trigonal SrMg$_2$Bi$_2$ (P$\bar{3}$m1) by HSE06@PBE → theoretical band gap 1.0 eV
platinum(IV) oxide (PtO$_2$), ultrathin sheet, 2L, θ = 180°, O aligned over a deeper O atom by rSCAN → theoretical band gap 1.8 eV
indium(II) selenide (InSe), ultrathin sheet by PBEsol+D3(BJ) → ionization potential 5.8 eV
FeNiB2 (Pmn21) by GGA-PBE → density 7.140 g/cm³, mean distance to the nearest neighbour 1.967 Å, lattice constant a 3.072 Å, lattice constant b 5.200 Å, lattice constant c 3.964 Å, mean distance from Ni to its 7 nearest neighbours 2.167 Å
trigonal ZrTiNbN$_3$ (P3m1) by GGA-PBE → density of states within about 0.4 eV of the Fermi level 0.397 states/eV per atom
InScSTe$_2$, ultrathin sheet, two monolayers stacked with a 180° twist, sulfur above deeper-lying tellurium by PBE+D2 → theoretical smallest direct gap 1.113 eV
tetragonal Zn$_2$Cd$_2$S$_2$TeSe (P$\bar{4}$2$_1$m), 2/2 SL by GGA-PBEsol → hole mass (harmonic mean over directions) 0.215 m_e
BiSbSe$_2$Te, ultrathin sheet, 2L, θ = 180°, Se atop Se by PBE0@PBE → theoretical band gap 1.8 eV
tetragonal Nb$_6$InPt (P$\bar{4}$m2), 2/2 SL by rev-vdW-DF2 (remark: doubtful: it includes the strain energy of another functional's geometry) → formation energy -0.2 eV/atom
trigonal NiCu (P$\bar{3}$m1) by MACE-MPA-0 (machine-learned potential) → volume 11 Å³/atom
Ba2Sr2TeSe3 (P4/mmm), 1 + 1 superlattice by GGA-PBE → volume 36 Å³/atom
hexagonal lanthanum digermanide (LaGe$_2$) (P6/mmm) by LDA → formation energy -0.7 eV/atom
Ti4CoNiCu2 (P4mm), 1 + 1 superlattice by GGA-PBE → density of states within about 0.4 eV of the Fermi level 0.946 states/eV per atom, spin polarisation near the Fermi level -16.58 %, largest spin moment on one atom 1.018 μB
LuScPBi (P21/m), 2 + 2 superlattice by GGA-PBEsol → density of states within about 0.4 eV of the Fermi level 0.446 states/eV per atom
CdSc$_2$Se$_4$, ultrathin sheet by PBE+D3(BJ) → ionization potential 5.4 eV
zinc-blende aluminium arsenide by PET-OMAD-S (machine-learned potential) → volume 23 Å³/atom [measured: volume 22.67 Å³/atom (diffraction)]